Simulation summary

Formula & System & Theory & Atomic volume [A^3/atom] & experimental value \\
\hline
WC-type ZrTe & -1.2% uniaxial deformation along [0001] & PET-OMAD-S (machine-learned potential) & 23 & unstrained ZrTe (P-6m2): volume 23.68 Å³/atom (diffraction) \\